Simulation summary

HSE06 hybrid DFT predicts that Tl3SbO3 (space group R3m) has a volume of 23.2 Å³/atom.
r2SCAN meta-GGA predicts that BaPbCl4 (space group Pmc2_1) has a volume of 28.3 Å³/atom.
r2SCAN meta-GGA gives V5Mo7P4 (space group C2) a volume of 13.8 Å³/atom.
r2SCAN meta-GGA gives Hf2ZrPd (space group P4/mmm) a volume of 20.2 Å³/atom.
r2SCAN+rVV10 gives LiThSb2 (space group P4/nmm) a volume of 25.6 Å³/atom.
r2SCAN meta-GGA gives TlReO4 (space group Cmc2_1) (no spin) a volume of 18.6 Å³/atom. Experiment gives TlReO4 (P21/c) a volume of 18.22 Å³/atom (diffraction).
r2SCAN+rVV10 predicts that Cs3Pb2I2Cl5 (space group I4/mmm) has a volume of 39.4 Å³/atom.
r2SCAN+rVV10 predicts that Tl2SnSb2Se6 (space group P-3) has a volume of 29.8 Å³/atom.